First-principles data

[optB88-vdW] scheelite SrWO₄ (space group #88): volume = 14.9 Å³ per atom
[GGA-PBEsol] monoclinic CeIrCoSi₂ (space group #5) (remark: doubtful: the cells may be in different spin or electronic states, so their differences needn't come from the stated change): energy relative to the I-4m2 order = -3.463 meV/atom
[PBEsol+DMFT] tetragonal RuPd₃Ge₂Si₂ (space group #99): largest lasting moment of a d shell in the paramagnet = 0.356 μB, largest instantaneous moment of a d shell = 1.457 μB, mass enhancement of the quasiparticles = 1.543
[GGA-PBEsol] cubic CaSiO₃ perovskite (space group #221): bulk modulus = 231 GPa; vs lab value: bulk modulus = 246 GPa (perovskite, third-order Birch-Murnaghan fit, X-ray diffraction compression)
[GGA-PBEsol] tetragonal SrAg₄ (space group #139), +1.6% biaxial strain in the (100) plane: density of states within about 0.2 eV of the Fermi level = 0.385 states/eV per atom, energy relative to the unstrained cell = 0.811 meV/atom, mean in-plane stress, positive in tension = 0.274 GPa
[GGA-PBEsol] orthorhombic Fe₃Pt₂Pd (space group #74), spins alternating (110) planes: magnetic moment = 0.00 μB per atom
[HSE06+D3] C8H8N18O8 (space group P-1), +2% biaxial strain in the (001) plane, other dimensions held (remark: doubtful: the result may have an error that comes from the set-up or the analysis): hole mass (harmonic mean over directions) = 5.538 m_e
[rVV10] rhombohedral COS (space group #160): shear modulus (Hill average) = 4.39 GPa, Young's modulus (Hill average) = 11.29 GPa, elastic constant C11 = 12.96 GPa, elastic constant C12 = 6.34 GPa, elastic constant C13 = 1.80 GPa
[r²SCAN+D3(BJ)] monoclinic SrVI₄ (space group #10): magnetic moment = 0.50 μB per atom
[GGA-PBEsol] PdAg2Se (space group Cmcm), -0.75% biaxial strain in the (001) plane: density of states within about 0.2 eV of the Fermi level = 0.144 states/eV per atom, energy relative to the unstrained cell = 0.812 meV/atom, mean in-plane stress, positive in tension = -0.994 GPa
[PET-OMat-S+D3(BJ) (machine-learned potential)] monoclinic C₃H₆N₈O (space group #14) (remark: without LO-TO splitting): highest zone-center phonon = 3268 cm⁻¹
[HSE06@PBE] monoclinic Mg₂CdZnO₄ (space group #6), +1.6% uniaxial strain along [100]: calculated smallest direct gap = 2.929 eV
[HSE] Co2Al3 (space group P-3m1), +2% biaxial strain in the (11-20) plane: density of states within about 0.2 eV of the Fermi level = 0.521 states/eV per atom
[SCAN+rVV10] HfNbPtS6 (space group P3m1), +1% uniaxial strain along [11-20]: density of states within about 0.2 eV of the Fermi level = 0.264 states/eV per atom
[r²SCAN] monoclinic W₄BC (space group #13), +1.5% biaxial strain in the (100) plane: longest distance from W to its first shell of neighbours = 2.182 Å, strain normal to the (100) plane = -1.247 %
[MACE-MPA-0 (machine-learned potential)] orthorhombic LaFe (space group #63): lowest optical phonon at the zone centre (negative if imaginary) = 48.59 cm⁻¹
[GGA-PBEsol] SnSi2O6 (space group C222), +2.4% biaxial strain in the (001) plane, other dimensions held (remark: doubtful): hole mass (harmonic mean over directions) = 3.548 m_e
[r²SCAN] orthorhombic W₂CoIr (space group #51): longest distance from Co to its first shell of neighbours = 2.750 Å
[mBJ] tetragonal AlHfTaO₆ (space group #102): calculated smallest direct gap = 4.387 eV
[PET-OMat-S (machine-learned potential)] MnFe4Co15 (space group P4/mmm): shear modulus (Hill average) = 77.95 GPa, Young's modulus (Hill average) = 198.0 GPa, elastic constant C11 = 195.1 GPa, elastic constant C12 = 116.1 GPa, elastic constant C13 = 116.9 GPa, elastic constant C33 = 200.7 GPa
[PET-OMat-S+D3(BJ) (machine-learned potential)] Cs2UO4 (space group I4/mmm), +0.75% biaxial strain in the (001) plane: energy relative to the unstrained cell = 1.030 meV/atom, mean in-plane stress, positive in tension = 1.046 GPa
[HSE06+D3(BJ)] triclinic C₅H₁₂Cl₂N₄OZn (space group #2), at 6 GPa: volume = 8.3 Å³ per atom; vs lab value: C5H12Cl2N4OZn (P-1) at ambient pressure: volume = 11.14 Å³/atom (100 K, diffraction)
[HSE] tetragonal Nb₂CoIrSi₂ (space group #115): formation energy = -0.73 eV per atom
[r²SCAN0] monoclinic Ca₂LaInS₄ (space group #10): calculated band gap = 1.21 eV
[LDA] tetragonal Br (space group #139) (remark: doubtful): energy relative to the Cmce structure = 100.5 meV/atom
[r²SCAN+rVV10] C16Co3CrNO14 (space group P21/m): shortest distance from Co to its first shell of neighbours = 1.755 Å, longest distance from Co to its first shell of neighbours = 1.892 Å
[HISS] monoclinic MnAlB (space group #12), +2.4% biaxial strain in the (001) plane: volume = 10.3 Å³ per atom
[PBEsol+SOC] rhombohedral NiAg₂Mn₂O₆ (space group #148) (remark: not the ground state): largest spin moment on one atom = 2.761 μB, largest orbital moment on one atom, in size = 0.132 μB
[PET-OMat-S (machine-learned potential)] monoclinic InAg₂Sb (space group #11): formation energy = 0.03 eV per atom
[HSE] orthorhombic In₇Ge₅ (space group #25) (remark: doubtful: it includes the strain energy of another functional's geometry): formation energy = 0.21 eV per atom
[PET-OMat-S+D3(BJ) (machine-learned potential)] trigonal In₃GaSe₄ (space group #156): formation energy = -0.49 eV per atom
[r²SCAN+D3(BJ)] monoclinic ZrSn₂S₄Se₂ (space group #12): volume = 24.1 Å³ per atom